Simulation summary

crystal & symmetry & theory & result & measured \\
\hline
BiMn2O5 & Pbam & r²SCAN+D3 & isotropic shear modulus 76.4 GPa; E (polycrystalline average) 197 GPa; ν$_{iso}$ 0.288; C$_{11}$ 173 GPa; C$_{12}$ 112 GPa; C$_{13}$ 95.4 GPa & - \\
Rb$_{3}$Nb$_{2}$AsSe$_{11}$ & Cc, monoclinic & r²SCAN+D4 & computed direct band gap 1.53 eV & - \\
Ti$_{2}$SnC MAX phase & P6$_{3}$/mmc, hexagonal & r²SCAN+rVV10 & isotropic shear modulus 103 GPa; E (polycrystalline average) 252 GPa; ν$_{iso}$ 0.221; C$_{11}$ 287 GPa; C$_{12}$ 88.1 GPa; C$_{13}$ 79.4 GPa & shear modulus = 83.9 GPa, Young's modulus = 207.4 GPa, Poisson's ratio = 0.24 \\
cubic Laves phase NbCo$_{2}$ & - & optB88-vdW & net magnetic moment μ 0.00 Bohr magnetons per atom & - \\
B20 MnSi & P213 & GGA-PBEsol & formation enthalpy -0.53 eV atom⁻¹ & formation enthalpy = -60 kJ/mol \\
bismuth zinc oxyborate & Pba2, No. 32 & HSEsol & ε$_{inf}$ 4.09 & - \\
pyrite FeS$_{2}$ & - & vdW-DF3-opt2 & longitudinal sound velocity 8.34 km/s; shear wave velocity 5.27 km/s; Debye temperature 730 K & longitudinal speed of sound = 7.9 km/s (pyrite), transverse speed of sound = 5.166 km/s (pyrite), Debye temperature = 637 K (calorimetric, from liquid-helium-range heat capacity) \\
chalcopyrite CuInTe$_{2}$ & - & vdW-DF3-opt2 & atomic volume 30.5 Å³ per atom & volume = 29.33 Å³/atom (diffraction) \\